First-principles data

## TiZnGa2 (space group P4/mmm)
optB86b-vdW results
mean atomic volume: 14.9 Å^3/atom

## BaCuTiH6 (space group F-43m), +0.5% uniaxial strain along [111]
PET-OMat-S (machine-learned potential) results
mean atomic volume: 12.8 Å^3/atom

## Bi1 Mn3 (space group Cmcm)
DFT (PBEsol) results
mean atomic volume: 15.1 Å^3/atom

## α-WB, ε_[100] = +3%, uniaxial
DFT (r2SCAN) results
mean atomic volume: 10.5 Å^3/atom
observed: unstrained WB (I41/amd): volume = 10.27 Å³/atom (diffraction)